Simulation summary

monoclinic PbS4Sn (space group P21/c) by r²SCAN+rVV10 → energy of formation -0.37 eV per atom
RuNi (space group P-3m1) by DFT (LDA) → energy of formation 0.11 eV per atom
tetragonal Ga2InSb3 (space group I-4m2) by DFT-r2SCAN → energy of formation -0.22 eV per atom
tetragonal ordered Sr0.5Ca1.5HgGe (space group P-4m2) by MS-B86bl → energy of formation -0.59 eV per atom
tetragonal Ge4PdPt (space group P4/mmm) by DFT-r2SCAN → energy of formation -0.21 eV per atom
tetragonal O4SnTi (space group I-4m2) by r²SCAN+D3(BJ)-ATM → energy of formation -2.54 eV per atom
tetragonal C3Sn2 (space group I-4m2) by DFT (LDA) (remark: doubtful: it includes the strain energy of another functional's geometry) → energy of formation 1.28 eV per atom
tetragonal CsMg4P3 (space group P4/mmm) by DFT-r2SCAN → energy of formation -0.81 eV per atom
Al7P2As2Sb3 (space group I-4m2) by DFT-r2SCAN → energy of formation -0.45 eV per atom
Lu2Ti2O7 (space group C2/m) by DFT-r2SCAN → energy of formation -3.60 eV per atom
rhombohedral Cl6CrMg (space group R-3) by DFT-HSE06 → energy of formation -1.23 eV per atom
cuprite Cu2O by r²SCAN+rVV10 → energy of formation -0.49 eV per atom [measured: formation enthalpy -169 kJ/mol (298 K)]
Mg5SSe4 (space group Immm) by DFT-PBEsol → energy of formation -1.30 eV per atom
orthorhombic Al3Co6CrV2 (space group Immm) by DFT-r2SCAN → energy of formation -0.39 eV per atom
orthorhombic AsCuPtS2 (space group Cmc21) by PET-MAD-S 1.6 (machine-learned potential) → energy of formation -0.49 eV per atom
cubic Co2Si (space group Fm-3m) by DFT-HSE06 (remark: doubtful) → energy of formation 0.20 eV per atom [measured: Co2Si (Pnma): formation enthalpy -123 kJ/mol (give or take 0.021, at 298 K, by Knudsen effusion mass spectrometry)]
Nb4CP2N (space group P-3m1) by DFT-PBEsol → energy of formation -0.96 eV per atom
orthorhombic Al3Ga2Rh (space group Immm) by DFT-r2SCAN → energy of formation -0.29 eV per atom
zinc-blende BeS by DFT-HSE06 (remark: doubtful: it includes the strain energy of another functional's geometry) → energy of formation -1.18 eV per atom [measured: formation enthalpy -56.1 kcal/mol (298 K)]
hexagonal Pt2SrZn3 (space group P6/mmm) by WC (remark: doubtful: it includes the strain energy of another functional's geometry) → energy of formation -0.59 eV per atom
orthorhombic Al2Ga2N3P (space group Cmm2) by DFT-r2SCAN → energy of formation -0.79 eV per atom
trigonal As2Ca2Sr (space group P-3m1) by DFT-PBEsol → energy of formation -1.18 eV per atom
orthorhombic Ag4AsBiK2 (space group Pmm2) by optPBE-vdW → energy of formation -0.16 eV per atom
rhombohedral ordered Cd0.75Hg0.25Se0.25Te0.75 (space group R3m) by DFT (LDA) → energy of formation -0.32 eV per atom